First-principles data

Calculations on LaYScAlO₆ [R3, rhombohedral] (+0.8% isotropic strain within the (101̄0) plane) with GGA-PBE yield a calculated smallest direct gap of 4.516 eV. With PBEsol+SOC, we obtain for B2 rubidium chloride (+0.5% isotropic strain within the (110) plane) a mean electron effective mass of 0.36 m_e. Experiment gives unstrained RbCl (rock salt, Fm-3m) an electron mass of 1.04 m_e (polaron mass). Calculations on Cs2O [R-3m] (-3% biaxial strain in the (0001) plane) with GGA-PBE yield a lowest optical phonon at the zone centre (negative if imaginary) of 47.80 cm⁻¹. With GGA-PBE, we obtain for VNbO4 [P21/c] (spins ferromagnetic) a density of states within about 0.4 eV of the Fermi level of 0.425 states/eV per atom, a spin polarisation near the Fermi level of 82.50 % and a largest spin moment on one atom of 1.688 μB. With LDA, we obtain for TaPtS₄ [P2/m, monoclinic] a density of states within about 0.2 eV of the Fermi level of 0.553 states/eV per atom. Calculations on FeSi-type ruthenium monosilicide with GGA-PBE yield a volume of 13.3 Å³/atom. Calculations on CdSnO₃ (cadmium metastannate) [R32, rhombohedral] with GGA-PBE yield a mean electron effective mass of 0.13 m_e. Calculations on Re₂S₃Te [P3m1, trigonal] (lattice fixed to that of W₂S₃Te) with rSCAN yield a net magnetic moment of 0.13 μB/atom. With LDA, we obtain for ZnIn2SnO6 [P-6m2] (at 15 GPa) a volume of 11.5 Å³/atom. With GGA-PBEsol, we obtain for VTi₃Si₂Ge₂ [Pmmm, orthorhombic] (remark: without LO-TO splitting) a highest zone-center phonon frequency of 395 cm-1. Calculations on TiCo [P-6m2] with revPBE yield a density of states within about 0.2 eV of the Fermi level of 1.351 states/eV per atom and a mean Fermi velocity of 2.237 10⁵ m/s. Calculations on WB₄ (tungsten tetraboride) [Immm, orthorhombic] (lattice fixed to that of CrB₄) with revTPSS yield a density of states within about 0.2 eV of the Fermi level of 0.062 states/eV per atom. Calculations on a 2D slab of Sn₂PtS₂Se₄ (ε_biax = +3.2% in plane) with GGA-PBE yield an energy relative to the unstrained cell of 20.93 meV/atom and a mean in-plane stress, positive in tension of 2.365 N/m. With GGA-PBEsol, we obtain for Ca₆SnO₈ [Fm3̄m, cubic] a hole mass (harmonic mean over directions) of 1.047 m_e. Calculations on LaMnPO [P4/nmm, tetragonal] (pressurized to 4 GPa) with CHGNet 0.3.0 (machine-learned potential) yield a volume of 16.0 Å³/atom. Calculations on MgCr₄S₈ [R3m, rhombohedral] (under uniaxial strain of +3% in the [112̄0] direction) with SevenNet-l3i5 (machine-learned potential) (remark: doubtful) yield an energy relative to the unstrained cell of 3.602 meV/atom and a uniaxial stress, positive in tension of 2.090 GPa. Calculations on Al₂B₄N₃As₃ [P3m1, trigonal] (lattice fixed to that of Al₂B₄N₃P₃) with LDA (remark: doubtful) yield a density of states within about 0.4 eV of the Fermi level of 0.298 states/eV per atom. With r²SCAN, we obtain for Sr₂BiNbO₆ [Pmm2, orthorhombic] (pressurized to 12 GPa) (remark: doubtful: so small a gap may close between the k-points) a calculated band gap of 0.10 eV. With PBE+U, we obtain for LiNi₆O₆F [I4/mmm, tetragonal] a lattice constant a of 2.964 Å and a lattice constant c of 29.53 Å. With HSE06, we obtain for BiCuSeO [P4/nmm, tetragonal] (pressurized to 10 GPa) a calculated band gap of 1.35 eV. In experiments on BiCuSeO (tetragonal ZrCuSiAs type, P4/nmm) at ambient pressure, the band gap is 0.8 eV (powder, 300 K, UV-Vis diffuse reflectance). With r²SCAN, we obtain for a 2D slab of TaSe₂ (tantalum diselenide) (uniaxially strained by +1.5% along a shortest lattice vector) a work function of 5.52 eV. Calculations on Be₄EuCo₄ [P4₂/nmc, tetragonal] with PBE+U yield a lattice constant a of 5.278 Å and a lattice constant c of 7.554 Å. Calculations on a 2D slab of WMo₂S₆ (ε_biax = +2.4% in plane) with GFN1-xTB (tight binding) yield a hole mass (harmonic mean over directions) of 1.064 m_e, an energy relative to the unstrained cell of 12.35 meV/atom and a mean in-plane stress, positive in tension of 2.581 N/m. Calculations on Ca₂TiRuO₆ [P4/mmm, tetragonal] with MACE-MPA-0 (machine-learned potential) (remark: without LO-TO splitting) yield a highest zone-center phonon frequency of 730 cm-1. Calculations on Ti₄S₇Te [Pm, monoclinic] (+2% isotropic strain within the (001) plane) with PBE+D3(BJ) yield a volume of 19.8 Å³/atom. Calculations on rhombohedral bismuth selenide [R3̄m, rhombohedral] (+3% biaxial strain in (0001), no Poisson relaxation) with GFN1-xTB (tight binding) yield an energy relative to the unstrained cell of 14.85 meV/atom and a mean in-plane stress, positive in tension of 2.840 GPa. With Stillinger-Weber (force field), we obtain for HgZn₃S₄ [P3m1, trigonal] a volume of 21.1 Å³/atom. Calculations on CuMnV₂S₇ [C2, monoclinic] with GGA-PBEsol yield a net magnetic moment of 0.36 μB/atom. Calculations on TiTaRuCo₅ [Pmm2, orthorhombic] with MACE-MPA-0 (machine-learned potential) yield a formation energy of -0.23 eV/atom. With PBE+D3(BJ), we obtain for LaZrBr₂ [R3m, rhombohedral] a lattice constant a of 3.688 Å, a lattice constant c of 29.36 Å, a density of 5.616 g/cm³, a mean distance to the nearest neighbour of 2.912 Å, a shortest distance from Zr to its first shell of neighbours of 2.784 Å and a longest distance from Zr to its first shell of neighbours of 2.784 Å. With GGA-PBE, we obtain for Tm₃Ni₃Pb₄ [I4̄3d, cubic] a lattice constant a of 9.622 Å. Calculations on RuCoNiSi₆ [P3m1, trigonal] (+0.75% isotropic strain within the (0001) plane) with PET-OMat-S (machine-learned potential) yield a volume of 13.9 Å³/atom.